Simulation summary

SevenNet-l3i5 (machine-learned potential) gives HfNi$_4$Hg (space group F$\bar{4}$3m) an atomic volume of 13.4 A^3/atom.
hybrid DFT (HSE06) gives Y2AsTe (space group R-3m) (remark: without LO-TO splitting) a highest phonon wavenumber at q = 0 (without LO–TO splitting) of 212 cm^-1.
DFT (r2SCAN) gives epsilon-dititanium nitride (space group P4$_2$/mnm) a unit-cell edge length a of 4.935 Å, a unit cell dimension c of 3.023 Å, a volumetric mass density of 4.950 g/cm^3, a mean nearest-neighbor separation of 2.072 Å, a shortest N nearest-neighbour distance of 2.072 Å and a maximum distance from N to its first-shell neighbors of 2.073 Å. As measured, it has a = 4.945, c = 3.034 Å (rutile) and a density of 4.91 g/cm³ (X-ray density).
r2SCAN+rVV10 predicts that hafnium(IV) telluride (space group P6$_3$mc) has a volumetric mass density of 7.635 g/cm^3, a mean nearest-neighbor separation of 2.882 Å, a unit-cell edge length a of 3.977 Å, a unit cell dimension c of 13.78 Å and a mean bond length between the Hf site and its 6 nearest neighbours of 2.883 Å.
hybrid DFT (HSE06) gives lanthanum manganese oxide (space group C2/m) (remark: not the ground state) a theoretical E$_{gap}$ of 2.39 eV. Experiment gives LaMnO3 (perovskite, Pnma) a band gap of 1.1 eV (optical measurements).
hybrid DFT (HSE06) gives NbGe2 (space group I4/mmm) (-0.75% biaxial strain in the (001) plane) a D(E) averaged from about 0.2 eV below to about 0.2 eV above E$_F$ of 0.246 states/eV per atom, a Fermi velocity averaged over the Fermi surface of 8.460 10⁵ m/s, an elastic strain energy of 2.327 meV atom⁻¹ and a mean in-plane stress (negative in compression) of -2.773 GPa.
GLLB-SC gives ordered Ba$_{0.25}$Sr$_{0.75}$Se$_{0.25}$Te$_{0.75}$ (space group Amm2) (+2% biaxial strain in the (010) plane) a m$_h$* (harmonic average over directions) of 0.489 m_e.
hybrid DFT (HSE06) predicts that KTlCl$_4$ (space group I4$_1$/a) (+4.5% biaxial strain in the (100) plane, other dimensions held) has a theoretical E$_{gap}$ of 3.89 eV.
CHGNet 0.3.0 (machine-learned potential) gives Hf$_2$Ti$_4$NiSb (space group Pm) (-1.6% biaxial strain in the (100) plane) an atomic volume of 17.7 A^3/atom.
DFT (PBEsol) predicts that CoRu$_5$Sn$_6$ (space group C2/m) (+1.2% biaxial strain in the (001) plane) has a magnetic moment of 0.22 μB per atom.
PET-OMat-S (machine-learned potential) gives Ba$_2$Al$_7$Sn (space group P$\bar{4}$m2) a bulk modulus B of 49 GPa.
vdW-DF2 gives Y$_4$InTe$_2$S (space group I4/mmm) a D(E) averaged from about 0.2 eV below to about 0.2 eV above E$_F$ of 0.327 states/eV per atom.
optB88-vdW predicts that Ti$_3$GeO (space group Pm$\bar{3}$m) (remark: doubtful) has a magnetic moment of 0.33 μB per atom.
AM05 predicts that Fe$_2$CoPt$_2$Ni$_3$ (space group Pmmm) has a magnetic moment of 1.29 μB per atom.
hybrid DFT (HSE06) gives W$_3$Sn (space group Pm$\bar{3}$n) an atomic volume of 16.6 A^3/atom.
HSE06+D3 predicts that C$_6$H$_{10}$O$_6$ (space group C2) (at 2 GPa) has an atomic volume of 8.0 A^3/atom. Experimentally, C6H10O6 (C2) at ambient pressure has a volume of 9.23 Å³/atom (296 K, diffraction).
rev-vdW-DF2 predicts that ordered MoS$_{0.5}$Se$_{1.5}$ (space group P3m1) (+1.5% biaxial strain in the (0001) plane) has an atomic volume of 20.3 A^3/atom.
r2SCAN+rVV10 predicts that SnPbSeTe (space group P4/nmm) (+0.75% biaxial strain in the (001) plane) has an atomic volume of 30.9 A^3/atom.
DFT (PBEsol) predicts that Co7Al (space group Fm-3m) (+0.8% biaxial strain in the (001) plane) has a D(E) averaged from about 0.2 eV below to about 0.2 eV above E$_F$ of 1.340 states/eV per atom, a spin polarisation near the Fermi level of -64.09 %, a highest spin moment of any atom of 1.525 μB, an elastic strain energy of 0.822 meV atom⁻¹ and a mean in-plane stress (negative in compression) of 1.597 GPa.
DFT-LDA gives Ge3Ga2Se3Te3 (space group R3m) (remark: doubtful: it includes the strain energy of another functional's geometry) a ΔH$_f$ of -0.24 eV per atom.
SevenNet-l3i5 (machine-learned potential) gives MgMoMn$_2$B$_4$ (space group Pmmm) a min. optical phonon freq. at Γ (imag. as negative) of 96.72 cm^-1.
DFT (PBE) gives ScV$_2$BSi (space group Cmcm) a unit-cell edge length a of 3.333 Å, a b-axis lattice constant of 11.64 Å and a unit cell dimension c of 7.519 Å.
r2SCAN+D3(BJ) predicts that Hf$_2$SnS$_4$Se$_2$ (space group P3m1) (+0.75% biaxial strain in the (0001) plane) has a unit-cell edge length a of 3.708 Å, a unit cell dimension c of 17.96 Å, a volumetric mass density of 5.918 g/cm^3, a mean nearest-neighbor separation of 2.584 Å, a shortest Se nearest-neighbour distance of 2.668 Å and a maximum distance from Se to its first-shell neighbors of 2.675 Å.
MN12-SX gives RhNiCu$_2$Al$_4$ (space group Amm2) a D(E) averaged from about 0.4 eV below to about 0.4 eV above E$_F$ of 0.228 states/eV per atom.